Calculated properties

Pd7InGe2 (space group I4/mmm), (103) surface by r2SCAN meta-GGA → work function 4.43 eV
AlPd₃Ca₂ (space group R3̄m) by r2SCAN meta-GGA → density 6.26 g/cm³, energy above competing phases -31 meV/atom, cohesive energy 4.16 eV/atom, states at Fermi level 0.41 per eV per atom
VFe₂Se₃ (space group Cmcm) by r2SCAN meta-GGA → volume 18.1 Å³/atom
Ba3SiO (space group Pnma) by r²SCAN+rVV10 → magnetic moment 0.00 μB/atom
ZrK₂O₃ (space group Pnma), (011) facet by r2SCAN meta-GGA → surface energy 0.42 J/m2
W₂₃FeN₄₈ (space group C222) by r2SCAN meta-GGA → volume 20.5 Å³/atom
NaTbP2S6 (space group P-1) by r2SCAN meta-GGA → depth of the self-trapped hole's level 0.50 eV, hole self-trapping energy 0.19 eV
CdHg₄Te₅ (space group P3m1) by HSE06 hybrid DFT → calculated least direct gap 0.18 eV, calculated band gap with spin-orbit coupling 0.00 eV [experiment: CdHg4Te5 (alloy, F-43m): band gap 0.15 eV (295 K, standard empirical value); Hg0.8Cd0.2Te (alloy, F-43m): band gap 0.16 eV (298 K, optical absorption)]